Calculated properties

ordered GeSe$_{0.75}$S$_{0.25}$ (P$\bar{1}$)
functional: r2SCAN+rVV10
remark: without LO-TO splitting
highest Γ-point phonon frequency: 291 cm-1

Cr3 Ga1 Te8 V1 (R3m)
functional: r2SCAN+rVV10
remark: without LO-TO splitting
highest Γ-point phonon frequency: 241 cm-1

kyanite-type Al$_{2}$GeO$_{5}$ (P$\bar{1}$), at 600 K
functional: r²SCAN
50% quantile of the κ$_{L}$-weighted phonon frequency distribution for a 100 nm grain size: 112 cm-1
90% quantile of the κ$_{L}$-weighted phonon frequency distribution for a 100 nm grain size: 291 cm-1

Lu1 O4 Y1 (Cm)
functional: r²SCAN
remark: without LO-TO splitting
highest Γ-point phonon frequency: 909 cm-1

InSbS3 (Pnma)
functional: r2SCAN+rVV10
Δa/a$_{0}$ in percent at a ΔV/V$_{0}$ of 1%: 0.30
per cent change in b-axis length for a unit-cell volume change of 1 per cent: 0.14
percentage change in lattice constant c for a volume change of 1%: 0.56

Ga1 Zr2 (I4/mcm)
functional: r²SCAN
electron-phonon coupling strength: 0.54
relative contribution of the three lowest phonon branches to λ: 25 %
superconducting transition temperature: 1.7 K
T$_{c}$^aniso: 1.8 K
critical temperature T$_{c}$ estimated with McMillan's equation: 1.8 K
Allen-Dynes superconducting critical temperature: 1.9 K
experiment: superconducting temperature = 0.38 K (C16)

Co2 Fe1 S4 (Fd$\bar{3}$m)
functional: r²SCAN
mean force-constant self-term for Co: 234 N/m
mean force-constant self-term for Fe: 143 N/m
mean force-constant self-term for S: 172 N/m

O11 Zr6 (Pmm2)
functional: r²SCAN
remark: signs depend on the cell's orientation
Pockels coefficient r$_{51}$: 11.9 pm/V
Pockels coefficient r$_{42}$: 4.97 pm/V
Pockels coefficient r$_{23}$: -1.92 pm/V
Pockels coefficient r$_{13}$: 1.46 pm/V
Pockels coefficient r$_{33}$: -1.10 pm/V

Al1 Fe3 Si2 (P4/mmm)
functional: r²SCAN
ħω_max: 55 meV

CaNiPt3O8 (R-3m), at 300 K
functional: r2SCAN+U
κ$_{ph}$ ∥ a: 31 W m-1 K-1
κ$_{lat}$ (b axis): 31 W m-1 K-1
κ$_{L}$ along c: 4.5 W m-1 K-1

Sr2CaTe3 (Immm)
functional: r2SCAN+rVV10
constant-volume specific heat capacity at 298 K: 0.244 J g⁻¹ K⁻¹

F1 O3 P1 Sn1 (P2$_{1}$/c), hole carriers
functional: HSE06 + SOC
thermoelectric power at 300 K and a carrier density of 1e+18 cm⁻³: 571 uV/K
thermoelectric power at 300 K and a carrier density of 1e+19 cm⁻³: 375 uV/K
thermoelectric power at 300 K and a carrier density of 1e+20 cm⁻³: 192 uV/K
thermoelectric power at 300 K and a carrier density of 1e+21 cm⁻³: 68 uV/K

6H-ZnSe
functional: r²SCAN
one-dimensional r.m.s. amplitude of vibration of zinc atoms at 298 K: 0.112 Å
one-dimensional r.m.s. amplitude of vibration of selenium atoms at 298 K: 0.096 Å

P1 Ta1 (I4$_{1}$md)
functional: r²SCAN
ΔE$_{f}$: -1.03 eV atom⁻¹

Al1 B2 (P6/mmm)
functional: r²SCAN
(1/ρ)(dρ/dT) at 300 K: 0.55 % per K
ρ(77 K): 0.12 μΩ cm
8 nm wire resistivity at 300 K along the best of three axes: 13 μΩ cm
current-weighted average electron MFP ⟨ℓ⟩ at 300 K: 27 nm
Drude relaxation time at 300 K: 15 fs
κ$_{e}$ (Wiedemann–Franz, 300 K): 180 W m-1 K-1

Li1 O4 Sc1 Si1 (Pnma), at 300 K
functional: r²SCAN
a-axis κ$_{ph}$ within one 100 nm crystallite: 3.2 W m-1 K-1
κ$_{L}$ along b in a single 100 nm grain: 4.1 W m-1 K-1
c-axis κ$_{ph}$ within one 100 nm crystallite: 3.7 W m-1 K-1

Ca3(BO3)2 (R-3c)
functional: r²SCAN
phonon cutoff frequency: 1370 cm-1
highest zone-center longitudinal optical phonon frequency: 1370 cm-1
⟨ω$_{ph}$⟩: 481 cm-1
θ$_{D}$ (from mean phonon frequency): 922 K
largest gap in the vibrational density of states (VDOS): 286 cm-1
zero-point vibrational energy: 89.4 meV/atom

orthorhombic ZrMo$_{2}$O$_{8}$
functional: r²SCAN
remark: signs depend on the cell's orientation
e$_{15}$: 0.27 C/m²
e$_{24}$: 0.06 C/m²
e$_{31}$: 0.50 C/m²
e$_{32}$: 0.31 C/m²
e$_{33}$: 0.55 C/m²

O7 P1 Sr2 V1 (Cm)
functional: r²SCAN
remark: signs depend on the cell's orientation
Pockels coefficient r$_{33}$: -0.21 pm/V
Pockels coefficient r$_{42}$: 0.19 pm/V
Pockels coefficient r$_{21}$: 0.12 pm/V
Pockels coefficient r$_{23}$: -0.03 pm/V

Cd2OS (Cmc21), holes
functional: HSE06 + SOC
thermoelectric power at 300 K and a carrier density of 1e+18 cm⁻³: 622 uV/K
thermoelectric power at 300 K and a carrier density of 1e+19 cm⁻³: 425 uV/K
thermoelectric power at 300 K and a carrier density of 1e+20 cm⁻³: 235 uV/K
thermoelectric power at 300 K and a carrier density of 1e+21 cm⁻³: 71 uV/K

Fe1 Ir1 Mg1 O6 (P$\bar{3}$1c)
functional: r2SCAN+U
vibrational free energy at 50 K: 71 meV/atom
vibrational free energy at 100 K: 70 meV/atom
vibrational free energy at 200 K: 62 meV/atom
vibrational free energy at 298 K: 49 meV/atom
vibrational free energy at 600 K: -30 meV/atom
vibrational free energy at 1000 K: -188 meV/atom

NdRh4B4 (P42/nmc)
functional: r²SCAN
mean force-constant self-term for Nd: 144 N/m
mean force-constant self-term for Rh: 195 N/m
mean force-constant self-term for B: 134 N/m

Bi1 O8 P2 Y1 (I$\bar{4}$m2)
functional: r²SCAN
remark: signs depend on the cell's orientation
e$_{15}$: 0.48 C/m²
e$_{31}$: 0.61 C/m²

Al1 Ba2 O5 Y1 (P2$_{1}$/c)
functional: r²SCAN
Ba-projected mean phonon frequency: 99 cm-1
Y-projected mean phonon frequency: 199 cm-1
Al-projected mean phonon frequency: 482 cm-1
O-projected mean phonon frequency: 374 cm-1

MgGa2TeSe3 (P1)
functional: r2SCAN+rVV10 and r2SCAN
remark: signs depend on the cell's orientation
e$_{11}$: -0.06 C/m²
e$_{12}$: 0.00 C/m²
e$_{13}$: -0.03 C/m²
e$_{14}$: 0.09 C/m²
e$_{15}$: 0.01 C/m²
e$_{16}$: -0.01 C/m²

B2 Rh3 Y1 (P6/mmm)
functional: r²SCAN
ħω_p: 4.9 eV
square root of the mean-square Fermi velocity: 0.58 ×10⁶ m/s
spin-summed density of states at the Fermi energy: 0.36 per eV per atom
electron-phonon coupling strength: 0.72
electron–phonon transport coupling constant λ$_{tr}$: 0.79
phonon energy at which the cumulative transport electron-phonon coupling reaches half its total: 11 meV

PbIn2S4 (Pnma)
functional: r²SCAN
frequency of the strongest IR mode: 127 cm-1
infrared intensity I$_{IR}$ of the strongest IR-active phonon: 650 km/mol
total IR intensity: 4514 km/mol
wavenumber of the highest-lying longitudinal polar phonon: 322 cm-1

Al1 Bi2 Li3 (Ibam)
functional: r²SCAN
remark: without LO-TO splitting
highest Γ-point phonon frequency: 370 cm-1

Al2 Eu1 S4 (Cccm)
functional: r²SCAN
phonon cutoff frequency: 525 cm-1
⟨ω$_{ph}$⟩: 248 cm-1
θ$_{D}$ (from mean phonon frequency): 476 K
largest gap in the vibrational density of states (VDOS): 20 cm-1
zero-point vibrational energy: 46.2 meV/atom
constant-volume specific heat capacity at 298 K: 0.452 J g⁻¹ K⁻¹

F4 Ga1 H7 N2 (C2/m)
functional: HSE06
ε$_{∞}$: 2.18
optical refractive index: 1.48
refractive index anisotropy (Δn): 0.012
sub-bandgap reflectance: 0.037
α$_{e}$: 7.35 Å³ per formula unit

O9 P2 V2 (Pbcn)
functional: r2SCAN+U
mean atomic volume: 11.4 Å3/atom
experiment: O9 P2 V2 (Pca21): volume = 11.76 Å³/atom (120 K, diffraction)

Tl3Co(NO2)6 (Fm-3)
functional: r2SCAN+U
mean atomic volume: 14.0 Å3/atom